rhombohedral LiNbS3 (R-3c), at a pressure of 16 GPa by DFT-PBEsol => mean atomic volume 16.4 Å³ per atom
orthorhombic BaRbFe4As4 (Cmmm), antiferromagnetic order between adjacent (001) planes by DFT-PBE => mean atomic volume 20.5 Å³ per atom
cubic CaMoO3 by PET-OMAD-S (machine-learned potential) => mean atomic volume 12.0 Å³ per atom [expt.: CaMoO3 (Pnma): volume 11.84 Å³/atom (diffraction)]
orthorhombic GeSiO4 (Cmmm), uniaxial strain ε = +1.5% along [100] by WC => calculated band gap 2.57 eV
trigonal InGa2Al3N6 (P3m1), uniaxial strain ε = -1% along [0001] by HSE06@PBE => calculated band gap 2.42 eV
hexagonal HfMn6Sn6 (P6/mmm), FM state by MS2 => magnetic moment per atom 1.03 μB/atom
monoclinic PtNi3SiGe3 (Pm) by PET-OMat-S (machine-learned potential) => shear modulus (VRH average) 50.96 GPa, Young's modulus (Voigt–Reuss–Hill average) 136.3 GPa
MnCoPt4Al2 (R-3m), at 5 GPa by DFT (LDA) => electronic density of states near the Fermi level (within about 0.2 eV) 0.964 states/eV per atom, spin polarisation of the electronic states near the Fermi level -55.55 %, maximum atom-resolved spin moment 3.499 μ_B
rutile SnO2 (P4_2/mnm), -3% uniaxial deformation along [001], cell otherwise fixed by PBE0@PBE => calculated smallest direct gap 3.880 eV [expt.: SnO2 (P42/mnm): band gap 3.5 eV (n-type electrode)]
monoclinic WMoS3Se (Cm) by PET-OMat-S+D3(BJ) (machine-learned potential) => mean atomic volume 18.1 Å³ per atom
monoclinic GaAlO3 (Cm), at a pressure of 20 GPa by DFT-PBE => lattice parameter a 10.60 angstrom, b-axis length 2.878 angstrom, lattice parameter c 6.074 angstrom, theoretical density 5.376 g/cc, nearest-neighbor distance averaged over all atoms 1.820 angstrom, shortest center-to-vertex distance in the Ga coordination polyhedron 1.816 angstrom
cubic MnCd3O4 (Pm-3m) by DFT-PBE (remark: not the ground state) => theoretical density 7.213 g/cc, nearest-neighbor distance averaged over all atoms 2.359 angstrom, lattice parameter a 4.718 angstrom, mean distance d_avg of the 6 nearest atoms from the Mn site 2.359 angstrom
1T'-MoTe2, ε_biax = +1% in the (001) plane by DFT (LDA) => mean atomic volume 24.9 Å³ per atom [expt.: unstrained MoTe2 (P63/mmc): volume 24.96 Å³/atom (diffraction)]
rhombohedral AgNiAsCl (R3m) by DFT (LDA) => mean atomic volume 16.7 Å³ per atom
hexagonal HfMn6Sn4Ge2 (P6/mmm) by optB86b-vdW => calculated band gap 0.00 eV
cubic ZnSO4 (F-43m), at a pressure of 3 GPa by HSE06@PBE => calculated band gap 6.77 eV